We ran PBEsol+U on Co3O4 in Fd-3m (remark: without LO-TO splitting) and found that its highest phonon wavenumber at q = 0 (without LO–TO splitting) is 697 cm-1. When Co3O4 (Fd-3m) is measured, the highest zone-centre phonon is 688 cm⁻¹ (cubic spinel, powder, Raman spectroscopy).
When Ba2 La2 Mn4 O11 in Cmmm is calculated with r2SCAN+U, the per-axis rms displacement of Ba atoms from equilibrium at 298 K is 0.078 Å, the per-axis rms displacement of La atoms from equilibrium at 298 K is 0.067 Å, the per-axis rms displacement of Mn atoms from equilibrium at 298 K is 0.060 Å and the per-axis rms displacement of O atoms from equilibrium at 298 K is 0.086 Å.
We ran HSE06 + spin-orbit coupling on holes in cubic perovskite CsSrF₃ and found that its maximum power factor per unit relaxation time (PF/τ) at 300 K is 65 ×10¹⁰ W/(m K² s), its maximum power factor per unit relaxation time (PF/τ) at 600 K is 68 ×10¹⁰ W/(m K² s) and its maximum power factor per unit relaxation time (PF/τ) at 900 K is 60 ×10¹⁰ W/(m K² s).
We ran r2SCAN on F6 Mg1 Zr1 in Fm3̄m and found that its enthalpy of formation is -3.97 eV atom⁻¹.
When holes in O8 P2 W1 in Pnma is calculated with HSE06 + spin-orbit coupling (remark: The holes are so heavy that they may hop rather than move in bands, which the calculation assumes), the thermopower at 900 K for a doping level of 1e+18 cm⁻³ is 794 μV K⁻¹, the thermopower at 900 K for a doping level of 1e+19 cm⁻³ is 596 μV K⁻¹, the thermopower at 900 K for a doping level of 1e+20 cm⁻³ is 398 μV K⁻¹ and the thermopower at 900 K for a doping level of 1e+21 cm⁻³ is 199 μV K⁻¹.
We ran PBEsol + spin-orbit coupling on 1T-NiTe₂ and found that its (1/ρ)(dρ/dT) at 300 K is 0.35 % per K, its ρ(77 K) is 3.6 μΩ-cm, its ρ_wire (8 nm, 300 K, best of three axes) is 34 μΩ-cm, its electronic mean free path λ at T = 300 K weighted by contribution to the current is 7.7 nm, its τ_Drude (300 K) is 10 fs and its κ_el at 300 K from the Wiedemann–Franz relation is 39 W m⁻¹ K⁻¹.
When Ba2 Eu1 Nb1 O6 in C2/c (T = 300 K) is calculated with r2SCAN, the wavenumber below which vibrational modes carry 50% of the heat current is 71 cm-1 and the wavenumber below which vibrational modes carry 90% of the heat current is 298 cm-1.
We ran r2SCAN on MnCo3Al2 in P4/mmm and found that its dω/dP of the highest-frequency phonon is 3.6 cm-1/GPa, its mode Grüneisen parameter of the highest-frequency phonon is 1.69, its minimum mode Grüneisen parameter γ_min (ω ≥ 50 cm-1) is 1.35 and its bulk modulus B is 182 GPa.
When Ca7 Mg2 N6 in C2/m is calculated with r2SCAN, the dimensionless Fröhlich coupling strength for electrons is 1.23, the electron-polaron binding energy E_b is 61 meV, the polaron effective mass m*_p (electron) is 0.39 m0 and the mean longitudinal optical phonon energy is 49 meV.
When Ag1 F4 Li1 O4 V2 in P2/c is calculated with r2SCAN, the high-frequency dielectric constant is 4.40, the ionic dielectric constant ε_ion is 7.56, the optical refractive index is 2.10, the birefringence magnitude is 0.387, the normal-incidence reflectance below the band gap is 0.126 and the electronic polarizability α_e is 17.4 Å³ per formula unit.
When As3 O9 Sc1 in Cc is calculated with r2SCAN, the maximum polar LO phonon wavenumber is 1026 cm-1.
When Lu15 O24 Sc1 in C2 is calculated with r2SCAN, the maximum polar LO phonon wavenumber is 631 cm-1.
When Mn2 O14 P4 Sr1 in P1̄ (T = 600 K) is calculated with r2SCAN+U, the κ_L,a is 2.0 W m⁻¹ K⁻¹, the b-axis lattice thermal conductivity is 1.8 W m⁻¹ K⁻¹ and the lattice thermal conductivity along the c axis is 1.4 W m⁻¹ K⁻¹.
When holes in Cd2 Se3 Te1 Zn2 in C2 is calculated with r2SCAN + spin-orbit coupling, the thermopower at 900 K for a doping level of 1e+18 cm⁻³ is 656 μV K⁻¹, the thermopower at 900 K for a doping level of 1e+19 cm⁻³ is 460 μV K⁻¹, the thermopower at 900 K for a doping level of 1e+20 cm⁻³ is 270 μV K⁻¹ and the thermopower at 900 K for a doping level of 1e+21 cm⁻³ is 117 μV K⁻¹.
When Ag2 Ba1 Hg2 O4 in P4/nbm is calculated with r2SCAN, the mean longitudinal optical phonon energy is 30 meV.
When electrons in thortveitite-type Sc2Ge2O7 in C2/m is calculated with HSE06 + spin-orbit coupling, the thermopower at 300 K for a doping level of 1e+18 cm⁻³ is -430 μV K⁻¹, the thermopower at 300 K for a doping level of 1e+19 cm⁻³ is -238 μV K⁻¹, the thermopower at 300 K for a doping level of 1e+20 cm⁻³ is -97 μV K⁻¹ and the thermopower at 300 K for a doping level of 1e+21 cm⁻³ is -57 μV K⁻¹.
We ran r2SCAN on CaMgSi in Pnma (at 600 K) and found that its 100 × F_cubic/F_harmonic at classical thermal displacements is 25, its 4ph percentage of the scattering rate of heat-carrying modes is 12 and its percentage contribution of tunneling to thermal conductivity is 11.
When Mg3 N4 W1 in Pmn2₁ is calculated with r2SCAN (remark: signs depend on the cell's orientation), the optical-phonon contribution to the Pockels tensor element r13 is 0.02 pm/V, the optical-phonon contribution to the Pockels tensor element r51 is 0.01 pm/V, the optical-phonon contribution to the Pockels tensor element r33 is -0.79 pm/V, the optical-phonon contribution to the Pockels tensor element r42 is 0.15 pm/V and the optical-phonon contribution to the Pockels tensor element r23 is 0.30 pm/V.
When Hf1 N1 O3 Ta1 in P2₁ is calculated with r2SCAN, the per-axis rms displacement of Hf atoms from equilibrium at 298 K is 0.051 Å, the per-axis rms displacement of Ta atoms from equilibrium at 298 K is 0.048 Å, the per-axis rms displacement of O atoms from equilibrium at 298 K is 0.068 Å and the per-axis rms displacement of N atoms from equilibrium at 298 K is 0.061 Å.
We ran r2SCAN on O4 Pb3 in Pbam and found that its per-axis rms displacement of Pb atoms from equilibrium at 0 K is 0.035 Å and its per-axis rms displacement of O atoms from equilibrium at 0 K is 0.060 Å.
We ran PBEsol + spin-orbit coupling on Sn4P3 in R-3m and found that its superconducting pairing gap is 0.073 meV, its London penetration length is 47 nm, its superconducting coherence length is 1800 nm, its electronic specific heat coefficient γ including electron-phonon enhancement is 6.7 mJ/(K² mol of formula units), its D(E_F) including both spins is 0.29 per eV per atom and its intraband plasma frequency Ω_p is 5.0 eV.
We ran r2SCAN+rVV10 on Am1 K1 Se4 in P4/nbm (T = 300 K) and found that its wavenumber below which vibrational modes carry 50% of the heat current is 41 cm-1 and its wavenumber below which vibrational modes carry 90% of the heat current is 102 cm-1.
We ran r2SCAN+U + spin-orbit coupling on electrons in F6 Mg1 Ni1 in R3̄ (remark: The electrons are so heavy that they may hop rather than move in bands, which the calculation assumes) and found that its maximum power factor per unit relaxation time (PF/τ) at 300 K is 14 ×10¹⁰ W/(m K² s), its maximum power factor per unit relaxation time (PF/τ) at 600 K is 12 ×10¹⁰ W/(m K² s) and its maximum power factor per unit relaxation time (PF/τ) at 900 K is 8.7 ×10¹⁰ W/(m K² s).
We ran r2SCAN + spin-orbit coupling on electrons in Ba2TiS4 in Pnma and found that its thermopower at 900 K for a doping level of 1e+18 cm⁻³ is -731 μV K⁻¹, its thermopower at 900 K for a doping level of 1e+19 cm⁻³ is -533 μV K⁻¹, its thermopower at 900 K for a doping level of 1e+20 cm⁻³ is -338 μV K⁻¹ and its thermopower at 900 K for a doping level of 1e+21 cm⁻³ is -162 μV K⁻¹.
We ran r2SCAN on Ca2 La1 Nb1 O6 in R3 (T = 300 K) and found that its lattice thermal conductivity along the a axis within a single 100 nm grain is 2.3 W m⁻¹ K⁻¹, its intragranular κ_lat along the b axis (grain size 100 nm) is 2.3 W m⁻¹ K⁻¹ and its single-grain lattice thermal conductivity κ_l (c axis, 100 nm grain) is 2.0 W m⁻¹ K⁻¹.
We ran r2SCAN on Mg2 S3 Zn1 in Cc (T = 600 K) and found that its wavenumber below which vibrational modes carry 50% of the heat current is 52 cm-1 and its wavenumber below which vibrational modes carry 90% of the heat current is 138 cm-1.
We ran r2SCAN+rVV10 on MgInGaTe4 in I-4 (at 300 K) and found that its ω at 50% κ_ph accumulation (100 nm grains) is 35 cm-1 and its ω at 90% κ_ph accumulation (100 nm grains) is 68 cm-1.
When holes in Ag1 In5 S4 Se4 in P4̄2m is calculated with r2SCAN + spin-orbit coupling (remark: The undoped crystal's own electrons and holes change the coefficient by 10 μV/K or more up to 10¹⁸ per cm³ at 600 K and up to 10¹⁹ at 900 K, and the second set's often at heavier doping and lower temperature too. Those values, of which some even have their sign reversed, hang on the gap, and on giving electrons and holes the same relaxation time. r2SCAN usually makes a gap too narrow. HSE06 gives these bands a gap of 1.21 eV), the thermopower at 300 K for a doping level of 1e+18 cm⁻³ is 664 μV K⁻¹, the thermopower at 300 K for a doping level of 1e+19 cm⁻³ is 466 μV K⁻¹, the thermopower at 300 K for a doping level of 1e+20 cm⁻³ is 268 μV K⁻¹ and the thermopower at 300 K for a doping level of 1e+21 cm⁻³ is 80 μV K⁻¹.
We ran r2SCAN+U on Co1 Fe4 O8 Zn1 in F4̄3m and found that its per-axis rms displacement of Zn atoms from equilibrium at 298 K is 0.073 Å, its per-axis rms displacement of Co atoms from equilibrium at 298 K is 0.070 Å, its per-axis rms displacement of Fe atoms from equilibrium at 298 K is 0.067 Å and its per-axis rms displacement of O atoms from equilibrium at 298 K is 0.071 Å.
When B4 F2 O6 Sr1 in P1̄ is calculated with r2SCAN, the maximum polar LO phonon wavenumber is 1515 cm-1.
We ran r2SCAN on Ba3 O6 Rh1 Sc1 in R3̄c and found that its average volume per atom is 15.4 A^3/atom.
When As1 Ge1 P1 in P2₁ is calculated with r2SCAN+rVV10, the nonpolar reference energy per atom above the polar state is 355 meV/atom.